DFT results

Zr$_{4}$O(11$\bar{2}$6) surface in R$\bar{3}$ was studied in the study of adsorption in HSE06 (starting from r2SCAN's structures), where its HSE06 ΔE$_{ads}$(H) equals -1.43 eV.
cubic spinel In$_{2}$CdO$_{4}$ was studied in r2SCAN+rVV10, where its heat of formation equals -1.75 eV per atom.
Within r2SCAN, Ni$_{6}$MgLa$_{12}$ in Im$\bar{3}$ is found to have an atomic volume of 28.4 Å^3/atom.
Sc3TlB in Pm-3m was studied in PBEsol, where its bulk elastic modulus equals 82 GPa.
Within RPA, on RPBE's structures, ZnIrTi$_{6}$(100) surface in Pm$\bar{3}$ is found to have a ΔE$_{ads}$ of CO at the RPA level of -2.61 eV.
Within HSE06, chalcopyrite AgAlS2 in I-42d is found to have a theoretical energy band gap of 3.14 eV. Experiment gives it a band gap of 3.19 eV (single crystal, 300 K, thermoreflectance).
The (100) surface of Mn2V3O8 in C2/m was studied in r2SCAN+U, where its E$_{ads}$ (H$_{2}$O, metal/metalloid ion site) equals -0.97 eV, its E$_{ads}$ (NH$_{3}$, metal/metalloid ion site) equals -1.14 eV and its relative energy of adsorption ΔE$_{ad}$(H$_{2}$O) − ΔE$_{ad}$(NH$_{3}$) at a surface metal or metalloid ion equals 0.17 eV.
BeMgTe$_{2}$(100) surface in I$\bar{4}$2d was studied in r2SCAN, where its surface energy per unit area equals 0.54 J/m^2.
The (211) surface of cubic BaSnO3 in Pm-3m was studied in the study of adsorption in HSE06+D4 (starting from r2SCAN's structures), where its hydrogen adsorption energy E$_{ads}$ at the HSE06-D4 level equals -0.727 eV.
Pr3Ni6Si2 in Im-3m was studied in PBEsol (remark: 4f levels left out), where its theoretical energy band gap equals 0.00 eV.
Within r2SCAN+rVV10, against HSE06's band edges, a beryllium interstitial in ordered Ga$_{0.5}$Al$_{0.5}$Sb in P$\bar{4}$m2 is found to have a donor ionization energy ΔE$_{D}$ from the conduction band edge of 0.41 eV and an energy separation between the deepest defect level and the nearest band edge of 0.41 eV.
Within r2SCAN, the (110) surface of GdMoB4 in Pbam is found to have a surface energy per unit area of 2.63 J/m^2.
Ga$_{2}$MoTi$_{3}$ in P$\bar{3}$m1 was studied in r2SCAN, where its bulk elastic modulus equals 153 GPa.
InCa$_{3}$P$_{3}$(100) surface in Pnma was studied in r2SCAN, where its surface energy per unit area equals 0.61 J/m^2.
Within r2SCAN+rVV10, Sc2ZnS in Cmcm is found to have a heat of formation of -1.26 eV per atom.
Hf$_{2}$Y$_{2}$N$_{3}$(10$\bar{1}$7) surface in R$\bar{3}$m was studied in RPBE, where its E$_{ads}$(N) from RPBE equals -2.58 eV, its NH$_{2}$ adsorption energy (RPBE) equals -1.38 eV and its relative adsorption energy E$_{ad}$(N) − E$_{ad}$(NH$_{2}$) at the RPBE level equals -1.20 eV.